{"formula": "LaAgO2", "sg": "R-3m", "case": "5 GPa", "xc": "PET-OMAD-S (machine-learned potential)", "remark": "doubtful: it relaxed to a cell whose proportions differ from the given one's by over 8%", "volume [Å³/atom]": 18.0}
{"formula": "CsCu2Cl3", "sg": "Cmcm", "xc": "PET-OMat-S+D3(BJ) (machine-learned potential)", "volume [Å³/atom]": 25.3, "experiment": "volume 26.32 Å³/atom (diffraction)"}
{"formula": "Zr2TiSSe5", "sg": "Cm", "xc": "DFT-LDA", "volume [Å³/atom]": 22.1}
{"formula": "LiTi2Se4", "sg": "Fd-3m", "xc": "GFN1-xTB (tight binding)", "volume [Å³/atom]": 19.9}
{"formula": "Dy2Co2Cd", "sg": "Pbam", "xc": "DFT (PBE)", "volume [Å³/atom]": 19.8}
{"formula": "TiSiO4 (titanium orthosilicate)", "sg": "Cmmm", "case": "(001) biaxial strain, ε = +2%", "xc": "DFT (PBEsol)", "volume [Å³/atom]": 9.4}
{"formula": "CuCo2AlO4", "sg": "C2/m", "xc": "DFT (PBE)", "volume [Å³/atom]": 10.3}
{"formula": "SiGa", "sg": "I-4m2", "xc": "r2SCAN meta-GGA", "volume [Å³/atom]": 16.8}
{"formula": "Ag3Sb", "sg": "Pm-3m", "case": "20 GPa", "xc": "PW91", "volume [Å³/atom]": 17.1, "experiment": "Ag3Sb (Pmm2) at ambient pressure: volume 18.69 Å³/atom (diffraction)"}
{"formula": "Hf3V2N5", "sg": "R-3m", "case": "uniaxial [0001] strain of +3%", "xc": "MACE-MPA-0 (machine-learned potential)", "volume [Å³/atom]": 10.6}
{"formula": "WNbS4", "sg": "C2/m", "case": "3 GPa", "xc": "PBE+D3(BJ)", "volume [Å³/atom]": 17.2}
{"formula": "Sn3Se2Te", "sg": "P-3m1", "xc": "DFT (PBE)", "volume [Å³/atom]": 29.3}
{"formula": "Gd3Ru8B2C4", "sg": "Fmmm", "xc": "PBE+U", "volume [Å³/atom]": 13.3}
{"formula": "GdCo4B", "sg": "P6/mmm", "xc": "PBE+U", "volume [Å³/atom]": 12.5}
{"formula": "Bi2Sb2S3Te3", "sg": "R3m", "xc": "DFT-LDA", "volume [Å³/atom]": 27.7}
{"formula": "TiV3O8", "sg": "Cm", "case": "(001) biaxial strain, ε = -1.2%", "xc": "PET-OMat-S (machine-learned potential)", "volume [Å³/atom]": 11.9}